Computed values

crystal  symmetry  system  experiment  theory  remark  result
Al3Ga2P3Sb2  Imm2, orthorhombic  -  -  hybrid DFT (HSE06)  -  calculated widest gap near the Fermi level 1.475 eV; calculated gap between filled and empty levels 1.475 eV
InMgS4Sc  Imma, orthorhombic  -  -  DFT (PBEsol)  -  calculated widest gap near the Fermi level 0.597 eV; calculated gap between filled and empty levels 0.597 eV
InGaAl4As6  P3m1  neutral Ga vacancy, 48-atom cell  -  hybrid DFT (HSE06)  doubtful: the moment doesn't fit the electron count, so bands are partly filled on this k-mesh  calculated widest gap near the Fermi level 0.716 eV; calculated gap between filled and empty levels 0.000 eV; net spin moment of the cell 2 μB; largest spin moment on one atom 0.316 μB
ilmenite-type O3SnZn  -  substitutional Cd on the Sn site, 7.14% Cd  undoped O3SnZn (R-3): band gap 3.7 eV (powder, optical absorption)  hybrid DFT (HSE06)  -  calculated widest gap near the Fermi level 1.909 eV; calculated gap between filled and empty levels 1.309 eV; net spin moment of the cell 2 μB; largest spin moment on one atom 0.291 μB